DFT results

Q: What does HSE06 hybrid DFT give for BaB2O3F2 (space group C2)?
A: The formation energy from the elements is -3.04 eV/atom.

Q: What does r2SCAN meta-GGA give for YZrTaO6 (space group Pc) (no spin)?
A: The bulk modulus K is 174 GPa.

Task: estimate the HSEsol result for sulvanite-type Cu₃TaTe₄.
Answer: calculated Eg^dir 2.27 eV, calculated Eg^SOC 1.63 eV, ρ_calc 7.09 g/cm^3 and E_compound − E_competing phases -78 meV per atom

Q: What does r2SCAN meta-GGA give for CaTi₂O₅ (space group Cmcm)?
A: The calculated VBM–CBM gap is 3.38 eV.

Q: What does HSE06 hybrid DFT give for K₂Tl₄(CO₃)₃ (space group Cm)?
A: The calculated Eg^dir is 4.57 eV.

Task: estimate the r²SCAN+U result for Mn₃Fe₂O₆ (space group C2/m).
Answer: V/N 11.1 A^3/atom

Q: What does r2SCAN meta-GGA give for elpasolite K₂NaYF₆?
A: The V/N is 16.6 A^3/atom.

Q: What does a test of r²SCAN+U+rVV10's magnetic order (no splitting calculated) give for CsMnI3 (space group P63/mmc)?
A: The HSE06 mean altermagnetic band splitting is 0.000 eV.

Task: estimate the r2SCAN meta-GGA result for CsMnBr₃ (space group P6₃/mmc).
Answer: total magnetic moment per atom 0.00 μB per atom

Task: estimate the r²SCAN+rVV10 result for TlTh₂Te₆ (space group Amm2).
Answer: formation energy from the elements -1.09 eV/atom

Q: What does PBEsol+DMFT at 600 K, paramagnetic give for BeMnSiO₄ (space group I4̄) (double counting: following, kelvin: 600)?
A: The calculated energy gap of the paramagnetic state from dynamical mean-field theory is 5.2 eV, the maximum persistent local magnetic moment along one axis in the paramagnetic state (DMFT) is 4.9 Bohr magnetons and the maximum root-mean-square z component of the instantaneous local moment in DMFT is 4.88 Bohr magnetons.

Task: estimate the r2SCAN meta-GGA result for BaLa2Hg6 (space group P6/mmm).
Answer: ρ_calc 10.74 g/cm^3, atomization energy per atom 1.97 eV/atom and DOS(EF) 0.67 per eV per atom

Task: estimate the HSEsol result for RbLiSe (space group P4/nmm).
Answer: V/N 25.6 A^3/atom

Task: estimate the r²SCAN with independent particles and HSE06's gap, at long wavelengths result for Lu₂ZrO₃F₄ (space group C2) (gap: HSE06, wavelength: 589, thickness: 500).
Answer: n(0) (IPA) 1.83 and static birefringence Δn (IPA) 0.057

Task: estimate the DFT (PBE) result for TbCuZn (space group Pnma).
Answer: bulk modulus K 74 GPa

Task: estimate the r2SCAN meta-GGA result for CsRb₂Mo₃Re₃As₆ (space group Amm2) (NM calculation).
Answer: calculated VBM–CBM gap 0.20 eV

Q: What does r2SCAN meta-GGA give for Cr₄Re₂B₃ (space group I4/mcm)?
A: The formation energy from the elements is -0.26 eV/atom.

Task: estimate the r²SCAN+U result for TlVBr₃ (space group P6₃/mmc).
Answer: ρ_calc 5.57 g/cm^3 and E_compound − E_competing phases 12 meV per atom

Q: What does r²SCAN with spin-orbit coupling, by independent particles and with the shift to HSE06's gap, where absorption reaches 1 per μm give for Bi₂CuO₂Br₃ (space group Cmcm) (gap: HSE06, wavelength: 589, thickness: 500) (remark: by direct transitions alone, 1.27 eV above the indirect gap)?
A: The optical absorption edge (taken at α = 1 μm⁻¹, SOC included) is 2.41 eV.

Q: What does r2SCAN meta-GGA give for Ti₂Zn₄O (space group P3̄m1)?
A: The total magnetic moment per atom is 0.00 μB per atom.

Task: estimate the a test of r²SCAN+U+rVV10's magnetic order (no splitting calculated) result for LiTiCl3 (space group R3c).
Answer: HSE06 mean altermagnetic band splitting 0.000 eV

Task: estimate the r²SCAN+rVV10 result for cubic Na₃SbSe₄ (space group I4̄3m).
Answer: V/N 25.6 A^3/atom
In the lab, Na3SbSe4 (I-43m) shows a volume of 26.38 Å³/atom (diffraction).

Q: What does DFT (PBE) give for LaNiZn₂ (space group Cmcm)?
A: The V/N is 18.8 A^3/atom.

Q: What does r²SCAN+U give for Cr₂NbVO₈ (space group Imm2)?
A: The formation energy from the elements is -2.52 eV/atom.

Task: estimate the r²SCAN+rVV10 result for M'-LuTaO₄.
Answer: ρ_calc 9.91 g/cm^3 and atomization energy per atom 7.64 eV/atom
Experimentally, LuTaO4 (phase not stated) has a density of 9.75 g/cm³.

Q: What does r²SCAN+U give for Rb₃Mn₂Pd₂F₁₂ (space group Cmmm)?
A: The V/N is 15.6 A^3/atom.

Q: What does PBEsol, fully quasi-harmonic give for SrSnSiO₅ (space group C2/c)?
A: The mean linear thermal expansion coefficient at 300 K (full QHA, PBEsol) is 4.9 ppm/°C.

Task: estimate the r²SCAN+rVV10 result for Rb2CrI4 (space group P21/c).
Answer: maximum on-site magnetic moment 3.71 Bohr magnetons, spontaneous magnetization 0.00 T and magnetic energy difference ΔE = E_other − EFM (lowest-energy other order) -1 meV per magnetic atom

Task: estimate the HSE06 hybrid DFT result for Mg2HfBr6 (space group P3m1).
Answer: calculated Eg^dir 1.60 eV

Task: estimate the r2SCAN meta-GGA result for MgRhIr₂ (space group Imm2).
Answer: V/N 14.3 A^3/atom

Task: estimate the r²SCAN+U result for Cs₂NiO₃ (space group Cmcm).
Answer: total magnetic moment per atom 0.00 μB per atom

Q: What does DFT (PBE) give for CaTiN₂ (space group P2₁/c)?
A: The ρ_calc is 3.06 g/cm^3, the E_compound − E_competing phases is 55 meV per atom and the atomization energy per atom is 5.78 eV/atom.